Calculated properties

compound	symmetry	case	functional	result	measured
TiV<sub>2</sub>Mo	Fm-3m	-	MACE-MPA-0 (machine-learned potential)	C<sub>11</sub> 260.8 GPa; C<sub>12</sub> 134.8 GPa; C<sub>44</sub> -7.94 GPa	-
YFe<sub>2</sub>	Fd-3m	-	r2SCAN+SOC	magnetic moment 1.21 μB/atom	saturation moment per atom = 0.9667 μB (4.2 K, saturation magnetization)
C2F6Se	P21/m	at 3 GPa	evGW0@r2SCAN	calculated minimum direct band gap 6.532 eV	-
Ba<sub>6</sub>SnO<sub>8</sub>	Fm-3m	-	GW (G0W0@HSE06)	calculated band gap E<sub>g</sub> 3.14 eV	-
Sr<sub>2</sub>CaCoS<sub>6</sub>	P2<sub>1</sub>/c	using the Sr<sub>2</sub>CaIrS<sub>6</sub> cell parameters	r2SCAN	B<sub>0</sub> 49 GPa	-
Mo<sub>8</sub>Cr	I4/mmm	-	MACE-MPA-0 (machine-learned potential)	B<sub>0</sub> 300 GPa	-
BaHfN2	P4/nmm	-	vdW-DF-cx	heat of formation -1.81 eV/atom	-
VCo<sub>2</sub>Ge	Fm-3m	-	WC	DOS near E<sub>F</sub> (about ±0.2 eV) 1.158 states/eV per atom; ⟨v<sub>F</sub>⟩ 1.640 10⁵ m/s; spin polarization around the Fermi energy 27.54 %; max. atomic spin moment m<sub>s</sub> 1.002 μB	-
HfZr<sub>2</sub>VSe<sub>8</sub>	P2/m	-	r2SCAN+rVV10	calculated band gap E<sub>g</sub> 0.00 eV	-
Ti<sub>6</sub>CrAl<sub>5</sub>	P2/m	-	r2SCAN	DOS near E<sub>F</sub> (about ±0.4 eV) 0.807 states/eV per atom	-
BiTaO4	P2/c	-	HSE06	m<sub>e</sub>* 1.48 mₑ	-
PbCu<sub>2</sub>O<sub>3</sub>	Cmmm	-	PBEsol	DOS near E<sub>F</sub> (about ±0.2 eV) 0.324 states/eV per atom; shear modulus (VRH average) 38.70 GPa; VRH Young's modulus 103.6 GPa; ν<sub>VRH</sub> 0.339; v<sub>L</sub> (polycrystal) 4.499 km s⁻¹; polycrystalline transverse sound velocity 2.221 km s⁻¹	-